Mn3Fe2Co2 in Fmmm, at 3 GPa by DFT (r2SCAN) => DOS near EF (about ±0.2 eV) 0.636 states/eV per atom, DOS spin polarization near EF -52.58 %, largest single-site spin moment (m_max) 3.626 μB
Li10Zn4O9 in P42/nmc, no. 137, +0.5% (001) biaxial strain by DFT-PBEsol => conduction-band effective mass 0.50 m0
GeZr2C2Sn in I-4m2, no. 119 by DFT (r2SCAN) => D_calc 5.669 g/cm³, mean NN distance 2.269 Å, a-axis lattice constant 3.481 Å, c 19.23 Å, mean distance between the zirconium site and the 2 closest atoms 2.152 Å
Nb2TaSiGe5 in C2, no. 5 by DFT (LDA) => DOS near EF (about ±0.2 eV) 0.386 states/eV per atom
Ge2ZnO3 in P21/m, no. 11 by hybrid DFT (HSE06) (remark: doubtful) => conduction-band effective mass 1.82 m0
Ba2CuAs2 in Cmc21, no. 36 by hybrid DFT (HSE06) => theoretical band gap 0.00 eV
Pd2Cd in P63/mmc, no. 194 by PET-OMat-S (machine-learned potential) => lowest zone-center optical phonon frequency (negative if imaginary) -46.82 cm⁻¹
Ag2SiS3 in Cc, on the lattice of Ag2GeS3 by DFT-PBEsol (remark: doubtful) => hole effective mass mh* harmonically averaged over directions 0.703 m0
LiCd2GaSe3S in Cc, no. 9 by DFT-PBEsol => ΔEf -0.71 eV per atom
Rh3Zn2As in P-3m1, no. 164 by PET-OMAD-S (machine-learned potential) => lowest zone-center optical phonon frequency (negative if imaginary) 115.7 cm⁻¹
LiGaCl4 in I-4, no. 82 by evGW0@r2SCAN => theoretical min. direct gap 8.463 eV
Cd3PrBi2 in P-3m1, no. 164 by TASK => magnetic moment per atom 0.46 μB per atom
PbMg5Se4Te2 in P3m1, no. 156 by PBEsol+D3 => hole effective mass mh* harmonically averaged over directions 0.521 m0
Ti7Te in Fm-3m, no. 225, at the lattice parameters of Zr7Te by DFT-PBEsol => magnetic moment per atom 0.05 μB per atom
NbCo2Si in Fm-3m by rMGGAC => theoretical band gap 0.00 eV
Zr4MoC4 in I4/m, no. 87 by PET-OMat-S (machine-learned potential) (remark: without LO-TO splitting) => highest optical phonon frequency at Γ 664 cm⁻¹
Mo3S4Te2 in P3m1, no. 156 by rev-vdW-DF2 => volume 20.7 A^3/atom
KClF6 in R-3m, no. 166, -0.8% (11-20) biaxial strain by PET-MAD-S 1.6 (machine-learned potential) => total energy per atom referenced to zero strain 0.230 meV/atom, half-trace of the in-plane stress tensor (compression negative) -0.331 GPa
AgSn2Sb in R-3m, no. 166, -0.5% (0001) biaxial strain by DFT-PBEsol => volume 25.3 A^3/atom
Ca5Au2 in C2/c, no. 15, ε_[010] = -1.2%, uniaxial by DFT-PBEsol => DOS near EF (about ±0.4 eV) 0.833 states/eV per atom, total energy per atom referenced to zero strain 0.406 meV/atom, uniaxial stress (tension positive) -0.305 GPa
Ti3Cu4 in I4/mmm, no. 139 by DFT (r2SCAN) => a-axis lattice constant 3.117 Å, c 19.82 Å, D_calc 6.863 g/cm³, mean NN distance 2.576 Å; vs measured: a = 3.12, c = 19.94 Å (diffraction)
Pt3Al4 in R-3m, no. 166 by SevenNet-l3i5 (machine-learned potential) (remark: without LO-TO splitting) => highest optical phonon frequency at Γ 331 cm⁻¹
BaSBr in C2/m, no. 12 by DFT (LDA) => lowest zone-center optical phonon frequency (negative if imaginary) 41.46 cm⁻¹
zincblende AlN by SCAN+rVV10 => volume 10.4 A^3/atom; vs measured: AlN (P63mc): volume = 10.43 Å³/atom (diffraction)
Sc2C in P-3m1, no. 164, -0.75% (0001) biaxial strain by OFR2 => DOS near EF (about ±0.2 eV) 0.783 states/eV per atom, Fermi-surface average of vF 2.142 10⁵ m/s, total energy per atom referenced to zero strain 1.967 meV/atom, half-trace of the in-plane stress tensor (compression negative) -1.968 GPa
ZrTiSe6 in P-1, no. 2 by DFT (LDA) (remark: doubtful: it includes the strain energy of another functional's geometry) => ΔEf -0.97 eV per atom
V5Ru3 in P4/mmm, +2.25% biaxial strain in the (001) plane, other dimensions held by DFT-PBEsol => DOS near EF (about ±0.2 eV) 1.146 states/eV per atom, total energy per atom referenced to zero strain 22.80 meV/atom, half-trace of the in-plane stress tensor (compression negative) 12.09 GPa
MgSc2Fe in P4/mmm by DFT (r2SCAN) (remark: doubtful: differences from other cells or methods may come from unequal k-meshes, smearings or other settings) => polycrystalline shear modulus in the Voigt-Reuss-Hill approximation 44.11 GPa, Young's modulus (Voigt–Reuss–Hill average) 109.6 GPa, elastic tensor component C11 174.9 GPa, elastic tensor component C12 19.95 GPa, elastic tensor component C13 46.29 GPa, elastic tensor component C33 84.92 GPa
Zr2In2C in R-3m, no. 166 by PET-OMAD-S (machine-learned potential) => volume 19.6 A^3/atom
MnPd3 in P63/mmc, no. 194 by DFT (r2SCAN) (remark: doubtful) => DOS spin polarization near EF -54.44 %
Lu2PN2 in I4/mmm, no. 139 by MACE-MPA-0 (machine-learned potential) (remark: doubtful: the cell is unstable against strain in DFT) => elastic tensor component C11 129.2 GPa, elastic tensor component C12 54.97 GPa, elastic tensor component C13 9.20 GPa, elastic tensor component C33 187.1 GPa, elastic tensor component C44 2.30 GPa
rocksalt CdSe, +3.6% [110]/[001] shear strain by rSCAN (remark: doubtful: the average over energy may be far from the value at the Fermi level itself, and can even change the other way) => DOS near EF (about ±0.2 eV) 0.157 states/eV per atom